{"formula": "CdSSeZn", "sg": "Pmm2", "case": "(001) biaxial strain, ε = +2.4%", "xc": "MACE-MPA-0 (machine-learned potential)", "volume [Å³ per atom]": 25.3}
{"formula": "Rh₃Zn", "sg": "Pmmm", "xc": "DFT-PBEsol", "volume [Å³ per atom]": 13.4}
{"formula": "F₆IrRb", "sg": "R-3m", "xc": "WC", "volume [Å³ per atom]": 17.0}
{"formula": "Mg3Mn3Se4Te2", "sg": "P3m1", "xc": "DFT-PBEsol", "remark": "not the ground state", "volume [Å³ per atom]": 27.3}
{"formula": "GePb₂Sn₂", "sg": "R-3m", "xc": "HISS", "volume [Å³ per atom]": 34.2}
{"formula": "BSb", "sg": "R-3m", "xc": "DFT-PBEsol", "volume [Å³ per atom]": 18.3}
{"formula": "AgPd₂Sn", "sg": "P4mm", "xc": "PET-OMat-S (machine-learned potential)", "volume [Å³ per atom]": 17.9}
{"formula": "Sc3In2YN6", "sg": "Amm2", "xc": "BEEF-vdW", "volume [Å³ per atom]": 12.7}
{"formula": "As₂Au₃KNa₂", "sg": "R-3m", "xc": "DFT (r2SCAN)", "volume [Å³ per atom]": 24.1}
{"formula": "Al₃GaP₃Sb", "sg": "P3m1", "xc": "PBE0", "volume [Å³ per atom]": 22.5}
{"formula": "wurtzite BeS", "case": "(11-20) biaxial strain, ε = +0.75%", "xc": "DFT (LDA)", "volume [Å³ per atom]": 14.0}
{"formula": "ZrTa2SiC2", "sg": "P63mc", "xc": "MACE-MPA-0 (machine-learned potential)", "volume [Å³ per atom]": 13.4}
{"formula": "Cs₂O₂S₂W", "sg": "C2/c", "case": "(001) biaxial strain, ε = -0.75%", "xc": "r2SCAN+rVV10+SOC", "volume [Å³ per atom]": 27.3}
{"formula": "Au₂Ga₂ScY", "sg": "C2/m", "xc": "DFT-PBEsol", "volume [Å³ per atom]": 19.0}
{"formula": "CuGe₂Te₃", "sg": "Imm2", "xc": "PET-OMat-S (machine-learned potential)", "volume [Å³ per atom]": 25.7}
{"formula": "Cd2Ge2PAs3", "sg": "C2", "xc": "DFT-PBEsol", "volume [Å³ per atom]": 24.2}
{"formula": "CsPbSe3", "sg": "P-1", "xc": "DFT-PBEsol", "volume [Å³ per atom]": 36.2}
{"formula": "Br₄Cl₂CsSbZn", "sg": "C2", "xc": "r2SCAN+D3(BJ)", "volume [Å³ per atom]": 35.9}
{"formula": "PtSi", "sg": "C2/m", "xc": "GAM", "volume [Å³ per atom]": 16.3, "measured": "PtSi (Pnma): volume = 14.79 Å³/atom (diffraction)"}
{"formula": "As₃In₄Sb", "sg": "R3m", "xc": "PET-OMAD-S (machine-learned potential)", "volume [Å³ per atom]": 29.8}
{"formula": "MgNOSc", "sg": "P4/mmm", "case": "+1.2% uniaxial strain parallel to [001]", "xc": "DFT (r2SCAN)", "volume [Å³ per atom]": 10.7}
{"formula": "ScTi₅W₂Zn₄", "sg": "I4/mmm", "xc": "PET-OMat-S (machine-learned potential)", "volume [Å³ per atom]": 16.5}
{"formula": "AlGaIn₂PSb₃", "sg": "Cm", "xc": "DFT (r2SCAN)", "volume [Å³ per atom]": 29.6}
{"formula": "C₄HfNbTi₂", "sg": "Pmm2", "xc": "SOGGA11", "volume [Å³ per atom]": 11.2}